DFT results

With DFT (LDA), we obtain for NNb (No. 225) (at the lattice parameters of ZrN) a bulk modulus of 202 GPa. In the lab, NNb (Fm-3m) shows a bulk modulus of 319 GPa (on a polycrystal).
With DFT (r2SCAN), we obtain for BeCdHgSe3 (P3m1) a bulk modulus of 55 GPa.
With DFT (LDA), we obtain for Ru (Fm-3m) a bulk modulus of 357 GPa. In experiments on Ru (P63/mmc), the bulk modulus is 321 GPa.
Calculations on HfGe2SiO8 (Cmmm) with MACE-MPA-0+D3(BJ) (machine-learned potential) yield a bulk modulus of 236 GPa.
Calculations on half-Heusler AuScSn with DFT-PBE yield a bulk modulus of 90 GPa.
Calculations on Ir with DFT (LDA) yield a bulk modulus of 404 GPa. Experimentally, it has a bulk modulus of 339 GPa (fcc, high-pressure powder XRD).
Calculations on AlGa2N4Sc (No. 111) with SevenNet-l3i5 (machine-learned potential) yield a bulk modulus of 157 GPa.
Calculations on ILi3S (No. 146) with PET-MAD-S 1.6 (machine-learned potential) yield a bulk modulus of 25 GPa.
Calculations on Ge with DFT-PBEsol yield a bulk modulus of 67 GPa. Experiment gives Ge (Fd-3m) a bulk modulus of 75.8 GPa.
Calculations on 3R-GaSe with PET-OMAD-S+D3(BJ) (machine-learned potential) yield a bulk modulus of 39 GPa. When GaSe (P-6m2) is measured, the bulk modulus is 35.5 GPa (synchrotron X-ray diffraction in a diamond anvil cell).
Calculations on Laves phase Bi2Cs (No. 227) with PET-OMat-S (machine-learned potential) yield a bulk modulus of 30 GPa.
Calculations on GeSi11 (Pmm2) with DFT (r2SCAN) yield a bulk modulus of 95 GPa.
With PET-OMat-S (machine-learned potential), we obtain for B4N3P (No. 38) a bulk modulus of 266 GPa.
Calculations on β-N4Si3 (input structure in space group P63/m) with PET-OMat-S (machine-learned potential) yield a bulk modulus of 231 GPa. In experiments on it, the bulk modulus is 259 GPa (single crystal, from elastic constants measured by Brillouin scattering).
With Stillinger-Weber (force field), we obtain for CdHg4S5 (No. 160) a bulk modulus of 67 GPa.
Calculations on GeRu4Sn3 (No. 146) with PET-MAD-S 1.6 (machine-learned potential) yield a bulk modulus of 140 GPa.
Calculations on CuO2Zn (No. 156) with MACE-MPA-0 (machine-learned potential) yield a bulk modulus of 128 GPa.
With DFT-PBEsol, we obtain for AlP (No. 187) a bulk modulus of 95 GPa. When AlP (F-43m) is measured, the bulk modulus is 95 GPa.
With PET-OMat-S (machine-learned potential), we obtain for C2SiTa (No. 160) (at the lattice parameters of TiSiC2) a bulk modulus of 226 GPa.
Calculations on Cu2HgTe4Ti (No. 121) with PET-MAD-S 1.6 (machine-learned potential) yield a bulk modulus of 52 GPa.
With MACE-MPA-0 (machine-learned potential), we obtain for AlGa2InSe6 (No. 8) a bulk modulus of 45 GPa.
With Stillinger-Weber (force field), we obtain for Cd5HgSTe5 (No. 8) a bulk modulus of 45 GPa.
Calculations on Ca2MgH4Sb2O10 (P-1) with MACE-MPA-0 (machine-learned potential) yield a bulk modulus of 43 GPa.
With PET-OMAD-S+D3(BJ) (machine-learned potential), we obtain for In3N8Sc5 (No. 156) a bulk modulus of 161 GPa.